Comparing methods with experiment: lattice constant a

CeScSi (I4/mmm)
- calculated, PBEsol: 4.172 Å
- experiment: 4.3 Å (single crystal, single-crystal X-ray photographs)

2H-SiC
- calculated, HSE06: 3.071 Å
- calculated, PBE: 3.092 Å
- calculated, r²SCAN: 3.074 Å
- calculated, PBEsol: 3.078 Å
- calculated, LDA: 3.056 Å
- experiment: 3.076 Å (2H)

KGdTe2 (R-3m)
- calculated, PBEsol: 4.462 Å
- experiment: 4.497 Å (single crystal, single-crystal X-ray diffraction)

CrRh2Sn (I4/mmm)
- calculated, PBEsol: 4.031 Å
- calculated, r²SCAN: 4.106 Å
- experiment: 4.09 Å